Crystal, Space group, Case, measured, Functional, Result
TeF4, "P2_12_12_1, no. 19", Sb substituting for Te, -, "the study of a defect (r²SCAN+rVV10, against HSE06's band edges)", "E_form (mid-gap Fermi level, growth conditions favoring the defect) 0.30 eV"
Cd4TeSe3, "Pmm2, no. 25", "neutral vacancy on the Se sublattice, Se-rich", -, r²SCAN+rVV10, defect formation energy 2.93 eV
TiSb, P213, -, "TiSb (P63/mmc): formation enthalpy = -127 kJ/mol (give or take 0.025, at 298 K, by direct synthesis calorimetry)", r²SCAN, ΔE_f -0.53 eV per atom
Ti3Ta2C4, "P-3m1, no. 164", rich: C, -, r²SCAN, surface energy of the easiest face's energetically favored termination at the upper limit of the C chemical potential 2.10 J m⁻²; WF of the most easily formed facet in its most stable termination at the carbon-rich chemical potential limit 4.39 eV
YAB (YAl3(BO3)4), "R32, no. 155", -, -, a fit to the RPA's screening (on r²SCAN's bands), range-separation parameter of the model dielectric function 1.49 Å⁻¹
Fe3CoAl, "R-3m, no. 166", -, -, r²SCAN, ΔE_f -0.22 eV per atom
Cu16CdFe7Sn8Se32, I-42m, -, -, r²SCAN, theoretical density 5.59 g/cm^3; decomposition energy (negative if stable) 26 meV/atom; cohesive energy per atom 3.54 eV per atom; electronic DOS g(E_F) 0.00 per eV per atom
K16Si8PoSe7S16, Cm, -, -, HSE, calculated band gap including spin-orbit coupling 2.72 eV
Hg2CdSe3, "Imm2, no. 44", -, -, r²SCAN, shear modulus of elasticity 14 GPa; tensile modulus 39 GPa
ZrSnO3, R-3, -, -, GLLB-SC, "electronic band gap (DFT, GLLB-SC) 3.66 eV"
LiPt2, "Fd-3m, no. 227", -, volume = 18.29 Å³/atom (diffraction), r²SCAN, V/N 16.7 Å^3/atom
Zr3Zn3N, "Fd-3m, no. 227", -, -, GGA-PBEsol, ΔE_f -0.84 eV per atom
Zn3In2F8, "C2/m, no. 12", -, -, HSE, "calculated smallest direct band-gap energy E_g,dir 3.74 eV"
Sr3Ga2, "C2/m, no. 12", -, -, r²SCAN+rVV10, ΔE_f -0.37 eV per atom
Zr3O3N2, "Cmcm, no. 63", N interstitial, -, "r²SCAN, against HSE06's band edges", defect donor level below the conduction band edge 2.49 eV; acceptor CTL w.r.t. VBM 1.99 eV; ionisation energy of the defect's deepest level with respect to the closer band edge 1.99 eV
Cs2LiCl3, "Cmcm, no. 63", -, -, DD-r²SCANH with spin-orbit coupling, calculated E_g 8.55 eV
Nb2PdTe6, "P-31m, no. 162", no spin, -, r²SCAN+rVV10, calculated E_g 0.00 eV
CdAlAsSe, "R3m, no. 160", -, -, a fit to the RPA's screening (on r²SCAN's bands), range-separation parameter of the model dielectric function 1.18 Å⁻¹
Bi15Sc16TcO48, "P1, no. 1", -, -, r²SCAN, theoretical density 7.18 g/cm^3; cohesive energy per atom 5.54 eV per atom
Hg8Zn3TiTe12(100) surface, "P1, no. 1", -, -, r²SCAN+rVV10, E_surf 0.37 J m⁻²
BaCu2Sb2, I4/mmm, -, -, r²SCAN, magnetic moment 0.00 μB per atom
Nb4Au, Fmmm, -, -, r²SCAN, magnetic moment 0.00 μB per atom
Ca3Ga2O6, "Pmc2_1, no. 26", -, -, r²SCAN, V/N 11.8 Å^3/atom
Rb2AgLuF6, "I4/m, no. 87", -, -, r²SCAN, theoretical density 5.22 g/cm^3; decomposition energy (negative if stable) 24 meV/atom; cohesive energy per atom 4.58 eV per atom